Task: estimate the DFT (LDA) result for tetragonal La₃Ti₂N₃O₄ (#119).
Answer: me* 0.39 m0

Task: estimate the DFT-PBE result for orthorhombic KScSn₂O₆ (#25) (-1.5% biaxial strain parallel to (010)).
Answer: me* 0.30 m0

Task: estimate the DFT-r2SCAN result for monoclinic ordered Zr₀.₂₅Ti₀.₇₅O₂ (#3) (+1.6% [001] uniaxial strain, lateral dimensions fixed) (remark: doubtful).
Answer: me* 4.25 m0

Task: estimate the DFT-PBE result for orthorhombic ordered HfSn₀.₅Ge₀.₅O₄ (#71) (-2.4% biaxial strain parallel to (001)).
Answer: me* 0.36 m0

Task: estimate the DFT (LDA) result for orthorhombic GeO (#36).
Answer: me* 0.38 m0

Task: estimate the DFT-r2SCAN result for orthorhombic ordered Ge₀.₅Sn₀.₅O₂ (#65).
Answer: me* 0.22 m0

Task: estimate the DFT-PBE result for monoclinic ZrSnGe₃SiN₈ (#6).
Answer: me* 0.29 m0

Task: estimate the DFT-PBE result for rhombohedral ordered In₀.₅Ga₀.₅P (#160) (+2% (0001) biaxial strain, out-of-plane dimension fixed).
Answer: me* 0.04 m0
In experiments on In0.5Ga0.5P (alloy, F-43m), the electron mass is 0.092 m_e (film, optically detected cyclotron resonance).

Task: estimate the PBE+D3(BJ) result for wurtzite CdSe (P63mc) (+2.4% biaxial strain in the (0001) plane).
Answer: me* 0.06 m0
Experiment gives unstrained CdSe (P63mc) an electron mass of 0.13 m_e (at Γ).

Task: estimate the DFT-PBEsol result for wurtzite GaP (#186) (+0.75% biaxial strain parallel to (0001)).
Answer: me* 0.17 m0
Experiment gives GaP (F-43m) an electron mass of 0.25 m_e (n-type, cyclotron mass, B along [100], pulsed-field cyclotron resonance).

Task: estimate the DFT-PBE result for orthorhombic Ge₂NBr (#31).
Answer: me* 0.30 m0

Task: estimate the DFT-PBE result for monoclinic HfGe₂Si₃N₈ (#6) (+1.6% biaxial strain parallel to (100)).
Answer: me* 0.44 m0

Task: estimate the DFT (LDA) result for tetragonal TiOF₂ (#123) (pressurized to 3 GPa) (remark: doubtful).
Answer: me* 1.26 m0

Q: What does optB88-vdW give for matlockite-type SrFCl (#129)?
A: The me* is 0.39 m0.

Q: What does GFN1-xTB (tight binding) give for monoclinic ordered MoS₁.₂₅Se₀.₇₅ (#6) (+1.6% biaxial strain parallel to (001))?
A: The me* is 0.81 m0.

Task: estimate the DFT-PBE result for orthorhombic Rb₂PtS₂ (#71) (ε_[100] = -3.6%, uniaxial).
Answer: me* 0.68 m0

Task: estimate the rSCAN result for cubic double perovskite Sr₂GaSbO₆ (+1% biaxial strain parallel to (110)).
Answer: me* 0.21 m0

Task: estimate the GLLB-SC result for orthorhombic ordered HfGe₀.₅Si₀.₅O₄ (#35).
Answer: me* 0.61 m0

Q: What does rev-vdW-DF2 give for Pb4S2SeTe (Pm) (remark: doubtful)?
A: The me* is 0.26 m0.

Task: estimate the r2SCAN+D3(BJ) result for monoclinic ordered Sb₂S₁.₅Se₁.₅ (#11) (+1% biaxial strain parallel to (001)).
Answer: me* 0.35 m0

Q: What does DFT-r2SCAN give for GeS2O6 (P21/c)?
A: The me* is 0.64 m0.

Task: estimate the PBE+U result for tetragonal perovskite PbTiO₃ (remark: doubtful).
Answer: me* 1.09 m0

Task: estimate the optB88-vdW result for cubic Na₂YAuCl₆ (#225).
Answer: me* 0.39 m0

Task: estimate the DFT-r2SCAN result for monoclinic KSbS₂ (#15).
Answer: me* 0.49 m0